Calculated properties

formula  space group  case  measured  method  remark  result
Tl4InP3S3  #25  -  -  PBEsol+D3(BJ)  doubtful: it includes the strain energy of another functional's geometry  ΔHf 0.01 eV/atom
Nb2CSi  Pmm2  -  -  PET-MAD-S 1.6 (machine-learned potential)  -  Voigt–Reuss–Hill shear modulus 54.34 GPa; aggregate Young's modulus Y (VRH) 148.3 GPa; νH 0.364; polycrystalline longitudinal elastic wave velocity vl 6.260 km s⁻¹; transverse acoustic velocity vT in polycrystalline form 2.894 km s⁻¹; Debye temperature ΘD from the average sound velocity 398.4 K
LiBiS2  #166  biaxial ε∥ = -0.75%, (0001) plane  -  GW (G0W0 from PBE)  -  calculated band gap 2.02 eV
CoCu5  #123  under uniaxial strain of +1.5% in the [001] direction  -  optB88-vdW  -  calculated band gap 0.00 eV
Na4BaSb2  #166  -  -  DFT (PBEsol)  without LO-TO splitting  highest phonon wavenumber at q = 0 (without LO–TO splitting) 198 cm⁻¹
K2AlO2F  #164  -  -  PET-OMat-S (machine-learned potential)  -  c44 48.44 GPa; νH 0.279; polycrystalline longitudinal elastic wave velocity vl 6.719 km s⁻¹; transverse acoustic velocity vT in polycrystalline form 3.718 km s⁻¹; Debye temperature ΘD from the average sound velocity 521.2 K
Cd2Hg3S5  #160  -  -  DFT (PBEsol)  -  atomic volume 25.1 Å³ per atom
CaBiO3  #146  -  -  r2SCAN+D3(BJ)-ATM  without LO-TO splitting  highest phonon wavenumber at q = 0 (without LO–TO splitting) 598 cm⁻¹
CrW2Ni9  #164  -  -  DFT (PBEsol)  -  E_mix (ref. CrNi3 and WNi3, both Pm-3m) -44.84 meV/atom; νH 0.328; polycrystalline longitudinal elastic wave velocity vl 5.671 km s⁻¹; transverse acoustic velocity vT in polycrystalline form 2.867 km s⁻¹; Debye temperature ΘD from the average sound velocity 425.1 K
antifluorite magnesium germanide  -  -  -  hybrid DFT (HSE06)  without LO-TO splitting  highest phonon wavenumber at q = 0 (without LO–TO splitting) 259 cm⁻¹
Cr2AlB  #194  -  -  PET-OMat-S (machine-learned potential)  -  lowest zone-center optical phonon frequency (negative if imaginary) 107.4 cm⁻¹
Mg3AuAg2  #123  -  -  DFT (PBEsol)  -  atomic volume 17.5 Å³ per atom
BaSr5SSe3Te2  #8  -  -  SevenNet-0 (machine-learned potential)  without LO-TO splitting  highest phonon wavenumber at q = 0 (without LO–TO splitting) 182 cm⁻¹
MgTiRu2  #123  same cell size and shape as MgVRu2  -  DFT (r2SCAN)  -  electron-phonon resistivity at 300 K 15.0 micro-ohm cm
BaGeAs2O8  #12  biaxial ε∥ = -3%, (001) plane  -  r2SCAN+D3(BJ)-ATM  without LO-TO splitting  highest phonon wavenumber at q = 0 (without LO–TO splitting) 959 cm⁻¹
2H-tungsten diselenide  -  sheared by +2.25% between the [1-100] and [11-20] axes  unstrained WSe2 (P63/mmc): smallest direct gap = 1.69 eV (0 K, reflectance of the A exciton)  HSE06+D3  -  calculated Eg^dir 2.037 eV; strain-induced change in total energy 2.758 meV/atom; shear stress σs 1.944 GPa
ZnIn3AsTe4  #1  -  -  DFT (PBEsol)  -  transverse acoustic velocity vT in polycrystalline form 1.774 km s⁻¹; Debye temperature ΘD from the average sound velocity 185.6 K
Cd4HgSe5  #160  under 8 GPa  -  hybrid DFT (HSE06)  -  atomic volume 25.8 Å³ per atom
Nb2Ag  #139  -  -  AM05  without LO-TO splitting  highest phonon wavenumber at q = 0 (without LO–TO splitting) 220 cm⁻¹
Al2BNP2  #8  same cell size and shape as Ga2BNP2  -  r2SCAN+D4  -  calculated Eg^dir 0.788 eV
AuSbAs  #156  -  -  DFT (PBEsol)  -  density of electronic states g(E) within roughly 0.2 eV on either side of the Fermi level 0.480 states/eV per atom; Voigt–Reuss–Hill shear modulus 33.30 GPa; aggregate Young's modulus Y (VRH) 89.50 GPa; c11 134.0 GPa; c12 66.04 GPa; c13 83.62 GPa
GePb3C3Sn  R3m  -  -  DFT (r2SCAN)  -  lowest zone-center optical phonon frequency (negative if imaginary) 28.05 cm⁻¹
CuAg7P4  #215  -  -  hybrid DFT (HSE06)  -  atomic volume 18.1 Å³ per atom
Cd4Zn3S6Se  #160  biaxial ε∥ = -0.5%, (0001) plane  -  hybrid DFT (HSE06)  -  unit cell dimension a 4.014 Å; cell parameter along the c axis 70.31 Å; volumetric mass density 4.657 g/cm³; average nearest-neighbor distance 2.442 Å; minimum first-shell coordination distance d_min of Se 2.456 Å; maximum first-shell Se–neighbour separation r_max 2.586 Å
Sc2O2Se  #164  uniaxial [0001] strain of -3%, laterally clamped  -  DFT (r2SCAN)  -  calculated band gap 1.70 eV
SrZnPt2Sn  I-4m2  -  -  PET-MAD-S 1.6 (machine-learned potential)  -  atomic volume 21.5 Å³ per atom
Sc2RhPd  #123  -  -  RPA@r2SCAN  -  ΔHf -0.96 eV/atom
Hf2In  #194  -  -  revTPSS  -  density of electronic states g(E) within roughly 0.4 eV on either side of the Fermi level 0.985 states/eV per atom
PtAg  #221  -  -  hybrid DFT (HSE06)  -  calculated band gap 0.00 eV
Pd2Cd3  #164  -  -  LAK  -  ΔHf -0.34 eV/atom
LuHfPd2  #6  -  -  hybrid DFT (HSE06)  -  calculated band gap 0.00 eV
Li3H3N2  #6  -  -  DFT (LDA)  doubtful: it includes the strain energy of another functional's geometry  ΔHf -0.69 eV/atom